## Al5P2AsSb2 (I-4m2)
PET-OMAD-S+D3(BJ) (machine-learned potential) results
enthalpy of formation: -0.25 eV per atom

## C26H26Br2N2S3 (P-1)
PET-MAD-S 1.6+D3(BJ) (machine-learned potential) results
enthalpy of formation: -0.04 eV per atom

## LiLuNiSn (F4̄3m, #216)
MS0 results
enthalpy of formation: -0.62 eV per atom

## Rh₇Ag (Fm3̄m, #225)
PET-OMat-S (machine-learned potential) results
enthalpy of formation: 0.15 eV per atom

## Ta4V3W (P4/mmm)
RPA@r2SCAN results
enthalpy of formation: 0.01 eV per atom

## Y2Sc2BiSe3 (Cmmm)
PET-MAD-S 1.6 (machine-learned potential) results
enthalpy of formation: -1.65 eV per atom

## Ta₅W₃ (Im3̄m, #229)
PET-OMat-S (machine-learned potential) results
enthalpy of formation: -0.06 eV per atom

## C14 ZrMn₂, spins ferromagnetic
DFT (PBEsol) results
enthalpy of formation: -0.23 eV per atom
observed: ZrMn2 (P63/mmc): formation enthalpy = -66.6 kJ/mol (high-temperature drop calorimetry)

## Sr₂CdAsSb (Cmc2₁, #36)
MS-PBEl results
remark: doubtful: it includes the strain energy of another functional's geometry
enthalpy of formation: -0.92 eV per atom

## Ni₇Al (Fm3̄m, #225)
SevenNet-0 (machine-learned potential) results
enthalpy of formation: -0.20 eV per atom

## Mg₄FeSTe₄ (I4̄, #82)
DFT (PBEsol) results
enthalpy of formation: -0.66 eV per atom

## LiYBr₄ (P2/m, #10)
rev-vdW-DF2 results
enthalpy of formation: -2.03 eV per atom

## Ba2FeNbO6 (Fm-3m)
DFT (r2SCAN) results
enthalpy of formation: -2.89 eV per atom

## SmSnO (P4/nmm)
MACE-MPA-0 (machine-learned potential) results
enthalpy of formation: -2.26 eV per atom

## VWMoMn (P4₂/mmc, #131)
DFT (LDA) results
remark: doubtful: it includes the strain energy of another functional's geometry
enthalpy of formation: -0.07 eV per atom

## ZrMnNi₄Te₆ (Pm, #6)
rev-vdW-DF2 results
enthalpy of formation: -0.34 eV per atom

## MgZrCoRh (P4̄2m, #111)
MACE-MPA-0 (machine-learned potential) results
enthalpy of formation: -0.44 eV per atom

## Li2CdSnS4 (I-42m)
DFT (LDA) results
enthalpy of formation: -0.94 eV per atom

## PtCo₃Ge₂ (P6̄m2, #187)
PET-OMat-S (machine-learned potential) results
enthalpy of formation: -0.06 eV per atom

## Sn2Cd2SeTe3 (I4/mmm)
hybrid DFT (HSE06) results
remark: doubtful: it includes the strain energy of another functional's geometry
enthalpy of formation: -0.35 eV per atom

## Ni2AgSn (Amm2)
vdW-DF-cx results
remark: doubtful: it includes the strain energy of another functional's geometry
enthalpy of formation: 0.07 eV per atom

## Mn2ZnGa (P4/mmm)
DFT (LDA) results
remark: doubtful: it includes the strain energy of another functional's geometry
enthalpy of formation: -0.02 eV per atom

## CaRuPtSi₂ (I4̄m2, #119)
r2SCAN+rVV10 results
enthalpy of formation: -0.94 eV per atom

## Pd₂AlSn (P2₁/c, #14)
DFT (PBEsol) results
enthalpy of formation: -0.67 eV per atom

## C₃H₉Br₂ISe (C2/c, #15)
hybrid DFT (HSE06) results
enthalpy of formation: -0.24 eV per atom

## CdZn₃Se₂Te₂ (Pmm2, #25)
WC results
remark: doubtful: it includes the strain energy of another functional's geometry
enthalpy of formation: -0.50 eV per atom

## C₆H₄ClAs₃ (P1̄, #2)
r2SCAN+D3(BJ) results
enthalpy of formation: 0.29 eV per atom

## V₂MoC₂ (Cmc2₁, #36)
SevenNet-l3i5 (machine-learned potential) results
enthalpy of formation: -0.39 eV per atom

## AgPd₂Zn (P4/mmm, #123), started as P4/mmm
optB88-vdW results
enthalpy of formation: -0.34 eV per atom

## K₂MnI₆ (Fm3̄m, #225)
DFT (r2SCAN) results
enthalpy of formation: -1.14 eV per atom

## TiW₂TaCo₈ (P3m1, #156)
DFT (PBEsol) results
enthalpy of formation: -0.16 eV per atom

## ZnVO₃ (R3̄, #148)
N12 results
remark: doubtful: it includes the strain energy of another functional's geometry
enthalpy of formation: -1.88 eV per atom